Computed values

Crystal  Space group  System  Method  V/N [A^3/atom]  lab value
BaRuO3  P21/m  -  SCAN+rVV10  13.8  BaRuO3 (R-3m): volume 13.78 Å³/atom (diffraction)
La2FeRhGe4  Amm2  -0.75% biaxial strain in the (010) plane  r²SCAN  19.8  -
WAlO$_{4}$  Pmmm  -  GGA-PBEsol  10.2  WAlO4 (C2/m): volume 9.78 Å³/atom (diffraction)
1T-HfTe$_{2}$  -  +1.6% uniaxial strain along [11-20]  rev-vdW-DF2  30.1  -
CuGaO$_{2}$  Pm  -  GGA-PBEsol  11.5  CuGaO2 (R-3m): volume 11.32 Å³/atom (diffraction)
SrAl$_{6}$Zn$_{4}$  P$\bar{6}$m2  -  OFR2  17.6  -
Na₂US₃  C2/m, #12  -  r²SCAN  23.2  -
Hf$_{3}$Ga$_{3}$Al$_{2}$  Pmmm  -  mBEEF  17.4  -
ZrV$_{2}$N  P4/nmm  -  OFR2  12.9  -
K2CN2  I4/mmm  -  GGA-PBEsol  23.7  -
hexagonal Ta$_{2}$N  P$\bar{3}$1m  -  GGA-PBEsol  13.1  -
Ca2GeTe4  P21/m  -  GGA-PBEsol  30.9  -